| Crystal | Symmetry | System | Method | Remark | Result | measured |
|---|---|---|---|---|---|---|
| Au7Ni | I4/mmm | - | DFT-PBEsol | - | elastic stiffness constant C33 206.3 GPa; elastic stiffness constant C44 37.08 GPa; Poisson's ratio (Hill) 0.421; longitudinal acoustic velocity (polycrystalline average) 3.457 km/s; transverse elastic wave velocity in the polycrystal 1.276 km/s; Debye temperature from elastic constants 170.3 K | - |
| SnSc4Se3 | Cmmm | under biaxial strain of -2.25% in the (010) plane, other dimensions fixed | DFT-PBEsol | - | N(E) within ~0.2 eV of EF 0.452 states/eV per atom; elastic strain energy 15.72 meV atom⁻¹; average in-plane stress (tensile positive) -5.727 GPa | - |
| SiCl2F3I | Cmce | at 1 GPa | rVV10 | without LO-TO splitting | maximum zone-center phonon frequency (no LO-TO splitting) 962 cm^-1 | - |
| GaNiCo2 | P4/mmm | - | HSEsol | - | frequency of the lowest Γ-point optical mode (negative values denote imaginary frequencies) 163.1 cm^-1 | - |
| CdHg3Te4 | Amm2 | - | hybrid DFT (HSE06) | - | calculated Eg^dir 0.204 eV | - |
| La2MgGeO6 | R-3 | (0001) in-plane biaxial strain of -2% | DFT (r2SCAN) | - | calculated Eg^dir 5.024 eV | - |
| GaZnNO | Pca21 | [100] axis strained uniaxially by +3% | DFT-PBEsol | - | electron effective mass m* 0.15 m_e | - |
| Zn2Cd3Te5 | I-4m2 | - | DFT-PBEsol | without LO-TO splitting | maximum zone-center phonon frequency (no LO-TO splitting) 184 cm^-1 | - |
| hexagonal Al4SiC4 | - | (0001) in-plane biaxial strain of -1% | hybrid DFT (HSE06) | - | calculated Eg^dir 2.719 eV; harmonic mean of the directional hole effective masses 0.993 m_e; elastic strain energy 3.560 meV atom⁻¹; average in-plane stress (tensile positive) -5.188 GPa | unstrained Al4SiC4 (hexagonal wurtzite-type Al4SiC4, P63mc): smallest direct gap = 3.2 eV (phase modulated spectroscopic ellipsometry) |
| Al4Co4TaTi3 | Pmm2 | (001) in-plane biaxial strain of -0.5% | EAM (force field) | doubtful: it relaxed to a cell whose proportions differ from the given one's by over 8% | mean atomic volume 14.9 Å³ per atom | - |
| GaAl2InP3Sb | Imm2 | - | AK13 | - | electron effective mass m* 0.25 m_e | - |
| C6H18N8O6S2 | P-1 | (001) in-plane biaxial strain of -3.6% | rVV10 | doubtful | harmonic mean of the directional hole effective masses 5.569 m_e | - |
| Si5C | P2/m | (001) in-plane biaxial strain of -1.5% | DFT (r2SCAN) | - | mean atomic volume 16.1 Å³ per atom | - |
| Ag2AlGaSe4 | I-4 | - | DFT (r2SCAN) | - | unit cell dimension a 6.005 Å; c 10.96 Å; ρ_calc 5.279 g cm⁻³; ⟨dNN⟩ 2.465 Å; distance from gallium to the closest atom in its first coordination shell 2.421 Å; maximum first-shell Ga–neighbour separation r_max 2.421 Å | - |
| ULi3O4 | Pmmm | - | hybrid DFT (HSE06) | doubtful | calculated band-gap energy 2.78 eV | - |
| Na2NiPbO4 | P2/m | - | HISS | - | calculated band-gap energy 3.24 eV | - |
| MgGa2Se2S2 | C2 | - | DFT (LDA) | doubtful | harmonic mean of the directional hole effective masses 0.424 m_e | - |
| HgZnSeTe | P-4m2 | - | Stillinger-Weber (force field) | - | elastic stiffness constant C44 20.66 GPa; Poisson's ratio (Hill) 0.345; longitudinal acoustic velocity (polycrystalline average) 3.250 km/s; transverse elastic wave velocity in the polycrystal 1.579 km/s; Debye temperature from elastic constants 174.0 K | - |
| Rh3Ta | P63/mmc | - | WC | - | N(E) within ~0.2 eV of EF 0.668 states/eV per atom | - |
| Cu2Cd3Ca2 | C2/m | (001) in-plane biaxial strain of +1.6% | DFT-PBEsol | - | N(E) within ~0.2 eV of EF 0.472 states/eV per atom; elastic strain energy 2.362 meV atom⁻¹; average in-plane stress (tensile positive) 1.110 GPa | - |
| MoNb2HfS8 | Imm2 | - | r2SCAN+D3(BJ) | - | mean atomic volume 19.6 Å³ per atom | - |
| Cu3Co2Mo3 | R32 | lattice parameters set to Mo3Rh2Cu3 values | MS1 | - | N(E) within ~0.2 eV of EF 0.664 states/eV per atom; electron spin polarization in an energy window around EF -15.39 %; max. atomic spin moment ms 1.475 μB | - |
| Ga5Co2Ru3 | R-3m | - | DFT-PBEsol | - | ρ_calc 10.08 g cm⁻³; ⟨dNN⟩ 2.520 Å; unit cell dimension a 4.152 Å; c 25.48 Å; average distance from the Ga site to its first coordination shell 2.635 Å | - |
| VTe2 | Pa-3 | - | HISS | - | max. atomic spin moment ms 2.786 μB | - |